1. ZnSiAsP (space group I212121): HSE formation energy per atom -0.3 eV/atom
2. BeCd8Mg7Se8S8 (space group Cm): HSEsol computed band-gap energy 2.3 eV
3. NbSb2 (010) surface (space group C2/m): r²SCAN (remark: on (010), next to Nb) H2 dissociation barrier starting from the gas-phase molecule at the r2SCAN level 0.145 eV, r2SCAN activation energy for dissociation of adsorbed H2 0.62 eV, r2SCAN transition-state energy for H2 dissociation 0.14 eV, r2SCAN energy of H2 fragments coadsorbed on neighboring sites 0.05 eV
4. NiHf3Ge3 (113) surface (space group C2/m), non-spin-polarized: r²SCAN work function 4.5 eV
5. Rh2Sc3Y2 (20-1) surface (space group C2/c): r²SCAN work function 3.5 eV
6. ordered Ga0.75Al0.25P (100) surface (space group P-43m): RPBE hydrogen adsorption energy calculated with the RPBE functional 0.41 eV
7. HgZn3Se4 (space group P-43m): r²SCAN bulk elastic modulus 61 GPa
8. CdAg2SiS4 (space group I-4): r2SCAN+rVV10 cell volume per atom 22 Å³ per atom
9. CuZnGaTe3 (space group Cm): the study of doping limits (r2SCAN, against HSE06's band edges) CBM energy minus n-type Fermi-level pinning energy 0.52 eV, p-type pinning level E_pin − E_VBM -0.14 eV
10. ZnPtU (101) surface (space group Pnma): r²SCAN E_surf 1.3 J m-2
11. Sn3Au8Sr3 (110) surface (space group Pnnm): r²SCAN work function 3.9 eV
12. Sn4CuS8 (111) surface (space group F-43m): RPBE hydrogen adsorption energy calculated with the RPBE functional 0.12 eV
13. HgPdEr4 (space group F-43m), face: (1 0 0): r2SCAN+rVV10, with faces that a learned potential relaxed and DFT didn't formation energy of a 5 nm nanoparticle from MLIP-relaxed slabs (no DFT relaxation) -0.341 eV/atom
14. WSn11Sr4O16 (space group P1): r²SCAN bulk elastic modulus 37 GPa
15. Ce3Ni6Si2 (space group Im-3m): r²SCAN formation energy per atom -0.6 eV/atom
16. Ga3Fe2 (space group I4/mmm): r²SCAN maximum local magnetic moment 2.37 μB, spontaneous magnetization 0.00 T, magnitude of the spin polarization at the Fermi level 0.00 %, FM stabilisation energy against the most favourable competing order -43 meV per magnetic atom
17. beta-SiC: r2SCANh cell volume per atom 10 Å³ per atom; vs expt.: volume 10.35 Å³/atom (diffraction)
18. Ge2P2Se5 (space group P-3m1): HSE06+D3 formation energy per atom 0.0 eV/atom
19. V3Ga2O8 (110) surface (space group Cmce): r²SCAN work function 5.0 eV
20. MoNbSe4 (space group Pmmn): r2SCAN+rVV10 cell volume per atom 22 Å³ per atom
21. VSc17B36 (11-23) surface (space group R-3m): r²SCAN E_surf 2.8 J m-2
22. TiGe (210) surface (space group Pnma): r2SCAN+rVV10 E_surf 1.4 J m-2
23. CdMnAl4Se8 (space group P-4): r²SCAN shear modulus of elasticity 21 GPa, modulus of elasticity 54 GPa
24. PbFe6Si (001) surface (space group P4/mmm): RPBE oxygen adsorption energy calculated with the RPBE functional -0.687 eV